- Be<sub>2</sub>SSe (I-42d, No. 122), at a pressure of 15 GPa: GLLB-SC theoretical bandgap energy 4.0 eV
- LiScAlBiO6 (R3): PBEsol E<sub>form</sub> -2.2 eV atom⁻¹
- Rb<sub>5</sub>InC<sub>2</sub>O<sub>6</sub>F<sub>2</sub> (Pm, No. 6): r2SCAN cell volume per atom 19 Å^3/atom
- scandium indium yttrium nitride (Sc<sub>2</sub>InYN<sub>4</sub>) (Cmmm, No. 65): PBEsol (remark: without LO-TO splitting) ω<sub>max</sub>(Γ) 621 cm⁻¹
- Y-Ru-Al compound YRuAl (P-62m, No. 189): HSE06 theoretical bandgap energy 0.0 eV
- chromium cadmium aluminum fluoride (CrCdAlF<sub>6</sub>) (P312, No. 149), lattice parameters set to CrCdInF<sub>6</sub> values: TASK theoretical bandgap energy 2.6 eV
- cesium strontium tin telluride (Cs<sub>2</sub>SrSnTe<sub>4</sub>) (I-42m, No. 121): r2SCAN m<sub>e</sub>* 0.49 m_e
- K5AuO2Te (P4/mmm): BLYP min. optical phonon freq. at Γ (imag. as negative) 56.31 cm⁻¹
- caesium hexafluorotitanate (P-3m1, No. 164): HSE06 cell volume per atom 19 Å^3/atom [experiment: volume = 18.59 Å³/atom (295 K, diffraction)]
- tantalum zirconium nitride (TaZrN<sub>2</sub>) (P-62m, No. 189), lattice parameters set to TaNbN<sub>2</sub> values: r2SCAN density of states within about 0.4 eV of the Fermi energy 0.454 states/eV per atom
- H<sub>4</sub>CrO<sub>2</sub>Br<sub>2</sub> (C2/m, No. 12): PBEsol min. optical phonon freq. at Γ (imag. as negative) 35.05 cm⁻¹
- Cs2PtF4Cl2 (I4/mmm): PET-MAD-S 1.6 (machine-learned potential) cell volume per atom 23 Å^3/atom